Computed values

Calculations on Pb3AlF9·H2O (space group P-1) with r²SCAN+rVV10 yield a net magnetization of 0.00 μB per atom. With r²SCAN+U, we obtain for triclinic Cr3 F9 Rb2 (space group P1, triclinic) (remark: the magnetic order is undecided) a net magnetization of 0.79 μB per atom. Calculations on β-ytterbium pyrosilicate (species: O2) with r2SCAN yield a decomposition energy per O2 released of 8.81 eV per molecule and a weight fraction released as O2 in the first step of 3.1 %. Calculations on cubic Br6 Cs2 Ge1 (space group Fm-3m, cubic) with HSE06 yield a net magnetization of 0.00 μB per atom. With r2SCAN, we obtain for orthorhombic B8 Ta1 Zr1 (space group Amm2, orthorhombic) a mean atomic volume of 8.5 Å3/atom. Calculations on cubic Re1 W3 (space group Pm-3n, cubic) with PET-MAD, harmonic (on a structure that the potential relaxed and DFT didn't) yield a lowest zone-center optical phonon frequency (MLIP, imaginary shown as negative) of 103 1/cm, a ML-potential frequency of the top Gamma-point phonon excluding the LO shift of 236 1/cm, a MLIP-predicted frequency of the softest cell-doubling mode (negative for an unstable mode) of 68 1/cm, a frequency of the most unstable phonon mode with a machine-learned interatomic potential (negative, or 0 if all modes are stable) of 0 1/cm, a phonon ω_max (MLIP) of 245 1/cm and a mean phonon frequency ⟨ω⟩ (MLIP) of 137 1/cm. With r²SCAN+rVV10, we obtain for tetragonal I1 Os1 Th1 (space group P4/nmm, tetragonal) (remark: the magnetic order is undecided) a max. atomic moment of 0.07 μ_B, a volume magnetization μ_0M of 0.02 T, a magnitude of the spin polarization at the Fermi level of 0.0 % and a magnetic energy difference ΔE = E_other − E_FM (lowest-energy other order) of 1 meV per magnetic atom. Calculations on tetragonal silver vanadium trioxide (space group I41md, tetragonal) with r²SCAN+rVV10 yield a ρ of 5.59 g/cm³, an energy relative to competing phases of 81 meV/atom and an E_coh of 5.13 eV/atom. In the lab, AgVO3 (orthorhombic) shows a density of 5200 kg/m³, or 5.2 g/cm³. Calculations on trigonal N8 Sn3 Sr4 Zn2 (space group P-3m1, trigonal) with r²SCAN+rVV10, quasi-harmonic to first order yield an α_V/3 at 300 K (r2SCAN) of 9.8 10⁻⁶/K, a linear thermal expansivity α averaged from 300 K to 1000 K using the r2SCAN meta-GGA of 11.0 10⁻⁶/K and an average Grüneisen parameter at 300 K (r2SCAN) of 1.64. With r²SCAN+rVV10, we obtain for rhombohedral La1 Mg2 O6 Ru1 (space group R-3, rhombohedral) a max. atomic moment of 1.63 μ_B, a volume magnetization μ_0M of 0.00 T and a magnetic energy difference ΔE = E_other − E_FM (lowest-energy other order) of -26.6 meV per magnetic atom. Calculations on LaMnOsO6 (space group P312) with r²SCAN+U yield a mean atomic volume of 13.0 Å3/atom. With r2SCAN, we obtain for tetragonal lead(II) selenate (space group I41/a, tetragonal) an enthalpy of formation of -1.03 eV/atom. In experiments on PbSeO4 (P21/c), the formation enthalpy is -609.6 kJ/mol, or -1.053 eV/atom (298.15 K). With r2SCAN, we obtain for cubic Nb1 Ni2 Sn1 (space group Fm-3m, cubic) a ρ of 9.40 g/cm³, an E_coh of 4.95 eV/atom and a DOS at the Fermi level of 0.51 per eV per atom. When Nb1 Ni2 Sn1 (Fm-3m) is measured, the density is 9.34 g/cm³ (AlCu2Mn type, powder, X-ray density). With HSE06, we obtain for rhombohedral plumbous oxide (space group R3, rhombohedral) a theoretical smallest direct gap of 3.06 eV. In experiments on PbO (P4/nmm), the smallest direct gap is 2.84 eV (300 K, optical absorption). With r2SCAN, we obtain for Ca2SnO4 (space group Pbam) a ρ of 4.79 g/cm³, an energy relative to competing phases of -26 meV/atom and an E_coh of 5.42 eV/atom. Calculations on triclinic Br1 Cl2 P1 (space group P-1, triclinic) with r²SCAN+D4 yield a mean atomic volume of 29.8 Å3/atom.